First-principles data

SiP in R3̄m, #166 was studied in sX-LDA, where its calculated band gap Eg equals 0.67 eV. When SiP (Cmc21) is measured, the band gap is 1.71 eV. Within HSE06, antifluorite Mg₂Si (-1.2% uniaxial strain along [001]) is found to have a calculated band gap Eg of 0.47 eV. As measured, unstrained Mg2Si (antifluorite, Fm-3m) has a band gap of 0.77 eV (0 K, indirect).